Formula	Space group	Case	measured	Functional	Result
Cs<sub>2</sub>PbBr<sub>4</sub>	C2/m	ε<sub>biax</sub> = +2% in the (010) plane	-	DD-RSH-CAM	calculated minimum direct band gap 5.287 eV
KHg<sub>2</sub>InSe<sub>4</sub>	I222	-	-	DFT-HSE06	calculated minimum direct band gap 2.409 eV; directionally averaged hole effective mass (harmonic mean) 1.351 mₑ; modulus of rigidity (Hill average) 7.65 GPa; E<sub>Hill</sub> 19.63 GPa; Poisson's ratio from the Hill-averaged bulk and shear moduli 0.283; longitudinal wave speed c<sub>L</sub> in a polycrystal 2.131 km/s
LaYCN<sub>2</sub>O<sub>2</sub>	P3m1	at p = 10 GPa	-	rSCAN	calculated minimum direct band gap 4.423 eV
ordered SrSi<sub>0.5</sub>Ge<sub>0.5</sub>O<sub>3</sub>	P2<sub>1</sub>	-	-	MS0	calculated minimum direct band gap 4.754 eV
NaBeAs	P4/nmm	-	-	SCAN	calculated minimum direct band gap 1.776 eV
LaTeO<sub>3</sub>F	P-1	-	-	DFT (LDA)	calculated minimum direct band gap 3.792 eV
zinc selenide	R3m	-	ZnSe (F-43m): band gap = 2.58 eV (298 K)	r2SCAN0	calculated minimum direct band gap 3.460 eV
magnesium scandium selenide	R-3m	-	MgSc2Se4 (Fd-3m): band gap = 2.3 eV (powder, optical absorption)	vdW-DF3-opt2	calculated minimum direct band gap 1.854 eV